Q: What does r2SCAN meta-GGA give for Al₂V₄O₉ (space group P-3c1) (remark: the magnetic order is undecided)?
A: The largest atom-resolved magnetic moment is 1.49 Bohr magnetons and the saturation magnetic polarisation Js is 0.00 T.

Q: What does r2SCAN meta-GGA give for a (0 1 3)-oriented surface of Mg₅Sb₄O₁₅ (space group P1) (remark: may be polar)?
A: The surface formation energy is 1.65 J/m².

Q: What does r2SCAN meta-GGA give for Na₄PtOS₂ (space group Pbam)?
A: The weighted surface energy of the Wulff shape is 0.49 J/m², the surface area fraction of the dominant form on the equilibrium crystal shape is 44 %, the flatness of the equilibrium crystal habit is 1.23, the elongation of the Wulff polyhedron is 1.73, the ECS sphericity is 0.81 and the formation energy of a 5 nm nanoparticle is -1.087 eV atom⁻¹.

Q: What does DD-r2SCANH with spin-orbit coupling give for SbI₃Br₂Cl₆ (space group P-1)?
A: The Eg^dir − Eg (DD-r2SCANH) is 0.02 eV.

Q: What does a learned potential, on a structure that the potential relaxed and DFT didn't give for Ba4LaPt2In (space group I4/mcm)?
A: The volume after relaxation with a machine-learning interatomic potential instead of DFT is 34.98 Å^3/atom, the ΔEf with both energy and relaxation from an ML potential instead of DFT is -0.543 eV atom⁻¹ and the MLIP energy above competing phases (MLIP-relaxed structure, no DFT relaxation) is 95 meV atom⁻¹.

Task: estimate the r2SCAN meta-GGA result for stishovite (SiO₂) (space group P4₂/mnm).
Answer: volume 7.8 Å^3/atom
As measured, it has a volume of 7.77 Å³/atom (diffraction).

Q: What does r2SCAN+rVV10 give for a (2 1 -1)-oriented surface of Cs₂CaSnBr₆ (space group P2₁/c)?
A: The surface formation energy is 0.27 J/m².

Q: What does r2SCAN meta-GGA give for HfPt₅Be (space group P4/mmm)?
A: The shear modulus is 90 GPa and the elastic modulus is 239 GPa.